compound & symmetry & case & theory & remark & formation energy per atom [eV/atom] & experiment \\
\hline
BaAu$_{2}$SnSb & I-4m2 & - & r2SCAN+D3(BJ)-ATM & - & -0.6 & - \\
Ba$_{4}$SiGeO$_{8}$ & Pm & - & HSE06 & - & -2.8 & - \\
TaAu$_{5}$ & P4/mmm & - & PBEsol & - & -0.1 & - \\
CuCoS$_{2}$ & R-3m & - & HSE06 & doubtful: it includes the strain energy of another functional's geometry & -0.5 & - \\
Zr2Ag2InSn3 & Fmmm & - & PET-OMat-S (machine-learned potential) & - & -0.3 & - \\
Ti3Mo2Pt & P4/mmm & - & r2SCAN+SOC & doubtful: it includes the strain energy of another functional's geometry & -0.4 & - \\
La$_{4}$PSbAs$_{2}$ & Cmmm & - & SevenNet-l3i5 (machine-learned potential) & - & -1.5 & - \\
trigonal Na$_{3}$InCl$_{6}$ & - & - & PBEsol & - & -1.6 & - \\
ordered Ga$_{0.2}$Al$_{0.8}$N & I4/m & - & r2SCAN & - & -1.2 & - \\
Sc$_{3}$CuO & Cmcm & - & MACE-MPA-0 (machine-learned potential) & - & -1.4 & - \\
Zr$_{2}$AuAl$_{2}$ & P4/mbm & - & rVV10 & doubtful: it includes the strain energy of another functional's geometry & -0.6 & - \\
MnFe$_{8}$Co$_{3}$Ni$_{4}$ & P4mm & - & BEEF-vdW & doubtful: it includes the strain energy of another functional's geometry & 0.0 & - \\
Ca$_{2}$Ag & I4/mcm & - & r2SCAN+SOC & doubtful: it includes the strain energy of another functional's geometry & -0.2 & - \\
LaAgMo$_{2}$O$_{8}$ & I-4 & - & PBEsol & - & -2.2 & - \\
LuHOSe & P21/m & - & MACE-MPA-0 (machine-learned potential) & - & -2.1 & - \\
Co$_{7}$NiCu$_{4}$ & P3m1 & - & PBEsol & - & 0.0 & - \\
Zr3NbFe4P4 & Pm & - & MACE-MPA-0 (machine-learned potential) & - & -1.0 & - \\
TcCl$_{3}$ & R-3m & - & MACE-MPA-0+D3(BJ) (machine-learned potential) & - & -0.9 & - \\
LaAuAgGe$_{2}$ & I-4m2 & - & r2SCAN+rVV10 & - & -0.6 & - \\
Cs$_{2}$PtSSe & Imm2 & - & r2SCAN & - & -1.1 & - \\
B2 ZrCo & Pm-3m & - & PBEsol & not the ground state & -0.3 & formation enthalpy = -71.6 kJ/mol, or -0.371 eV/atom (298 K, direct synthesis calorimetry) \\
Pt$_{2}$Cu$_{3}$ & P4$_{2}$/m & - & PBEsol & - & -0.1 & - \\
TaPdTe$_{2}$ & P2$_{1}$/c & two-dimensional crystal, 1 layer & PET-OMAD-S (machine-learned potential) & doubtful: it includes the strain energy of another functional's geometry & -0.3 & - \\
CoTeS2 & R-3m & - & r2SCAN & - & -0.3 & - \\